Ta$_8$W (I4/mmm); r2SCAN+SOC; volume 17.8 Å³/atom
Mo1 O4 P1 (No. 63); HSE06 (remark: not the ground state); theoretical widest gap near the Fermi level 2.385 eV; theoretical gap between filled and empty levels 2.385 eV; largest spin moment on one atom 2.009 μB
Sc$_2$ZrS$_3$ (P6$_3$/mmc), substitutional Mo impurity at the Zr site (MoZr), 1 in every 6 substituted; r2SCAN; density of states within about 0.4 eV of the Fermi level 0.473 states/eV per atom
Ca$_2$PtAu (Fm$\bar{3}$m), substitutional Na impurity at the Ca site (NaCa), 1 in every 16 substituted; PET-OMat-S (machine-learned potential); substitution energy 1.14 eV
CrRh$_2$ (101) surface (I4/mmm), t$_{film}$ = 12.9 Å; PET-OMat-S (machine-learned potential); surface energy 2.45 J/m2
double perovskite strontium yttrium tantalate, substitutional vanadium impurity at the Ta site, 1 in every 4 substituted; HSE06; theoretical widest gap near the Fermi level 3.591 eV; theoretical gap between filled and empty levels 3.591 eV; vs lab value: undoped Sr2YTaO6 (P21/c): optical gap 4.7 eV (at room temperature, from the onset of optical absorption)
rock-salt indium(III) arsenide, substitutional Mn impurity at the In site (MnIn), 1 in every 16 substituted; HSE06 (remark: doubtful); net spin moment of the cell 2.268 μB
Ag$_4$Cu (100) surface (P4/nmm), t$_{film}$ = 7.1 Å; HSE12; work function 4.07 eV
MgPt$_5$Ag$_2$ (C2/m); r2SCAN; density of states within about 0.4 eV of the Fermi level 0.611 states/eV per atom
Mg$_4$IrPtAl$_2$ (11$\bar{2}$0) surface (P$\bar{6}$m2), t$_{film}$ = 10.8 Å; rev-vdW-DF2; work function 4.34 eV
Pd$_6$Ge$_2$Sb (P31m), substitutional Al impurity at the Sb site (AlSb), 1 in every 6 substituted; r2SCAN; lattice constant a 6.975 Å; lattice constant c 3.362 Å; mean distance from the doped site to its 9 nearest neighbours 2.585 Å; change in volume per atom -0.944 %
RuPdGa$_2$, (110)-oriented slab, thickness ≈ 9 Å, Al substituted for the outermost Ga; r2SCAN; density of states within about 0.2 eV of the Fermi level 0.407 states/eV per atom
SrMg2F6 (P-31m), (11-20) surface, 10.5 Å film; PBEsol; surface energy 0.69 J/m2
alpha-lithium gallium oxide; HSE06; theoretical band gap 5.83 eV; vs lab value: LiGaO2 (Pna21): band gap 5.6 eV (powder, optical band gap)
CaNiGe (100) surface (P4/nmm), t$_{film}$ = 8.3 Å; SevenNet-0 (machine-learned potential); surface energy 0.73 J/m2
manganese metal (Cmcm), neutral B interstitial ($\mathrm{B_{i}}$), 24-atom simulation cell, with respect to the elemental phases; HSE06 (remark: doubtful: it includes the strain energy of another functional's geometry); defect formation energy -0.14 eV
Zn2In3AlO8 (R-3m), Cd substituting for In, 1 in 6; r2SCAN; net spin moment of the cell 1 μB; largest spin moment on one atom 0.162 μB
Mg$_3$Ag$_3$Zn$_2$ (100) surface (Immm), t$_{film}$ = 5.0 Å; HSE06; theoretical band gap 0.00 eV
Pb$_4$CdS$_5$ (010) surface (Immm), t$_{film}$ = 11.7 Å; PBEsol; surface energy 0.21 J/m2
AgCu8In3 (P3m1), Sn substituting for In (next to 3 Ag, 12 Cu and 1 In), 1 in 9; PBEsol; density of states within about 0.4 eV of the Fermi level 0.300 states/eV per atom
ordered Si$_{0.5}$Ge$_{0.5}$ (Cmc2$_1$); HSE06; theoretical widest gap near the Fermi level 0.833 eV; theoretical gap between filled and empty levels 0.833 eV; vs lab value: Si0.5Ge0.5 (alloy, amorphous): optical gap 1.43 eV (film, hydrogenated a-Si,Ge:H, about 50 at.% Ge, magnetron sputtered, Tauc plot)
YbPd$_5$ (P6/mmm); r2SCAN (remark: doubtful: two programs disagree under PBEsol); energy of formation -0.48 eV/atom
SmCoSi3 (Fmm2), neutral Co-on-Sm antisite, 30-atom cell; PBEsol; density of states within about 0.4 eV of the Fermi level 1.408 states/eV per atom; spin polarisation near the Fermi level 13.44 %; net spin moment of the cell 5.731 μB; largest spin moment on one atom 5.435 μB
ScBr3 (R-3), sheet, 3 layers; r2SCAN+D3(BJ); electron affinity 4.17 eV
SrMoNiP2 (I-4m2), (100) surface, 3.9 Å film; TM; work function 4.02 eV
BaLaCuS$_3$ (Cmcm); HSE06; onset of strong absorption (10 per μm) 3.812 eV; reflectance at 589 nm 18.67 %; refractive index at 589 nm 2.522; extinction coefficient at 589 nm 0.000; refractive index at 193 nm 2.643; extinction coefficient at 193 nm 1.213
NiTi (I4/mmm); PBEsol; net moment 0.01 μB/atom
InAlTe$_3$ (001) surface (P2$_1$/c), t$_{film}$ = 11.1 Å; HSE03; ionization energy 5.58 eV
Mg$_6$CoSn$_2$ (P$\bar{6}$2m); r2SCAN; density of states within about 0.4 eV of the Fermi level 0.415 states/eV per atom
MgLa$_2$Y (C2/m); MACE-MPA-0 (machine-learned potential); volume 32.5 Å³/atom
Bi2STeI2, neutral Bi vacancy (next to 3 I, 2 S and 1 Te) in a sheet, 36-atom cell; AM05 (remark: doubtful); ionization energy 5.39 eV
MnIn (P4/mmm); AM05; volume 16.3 Å³/atom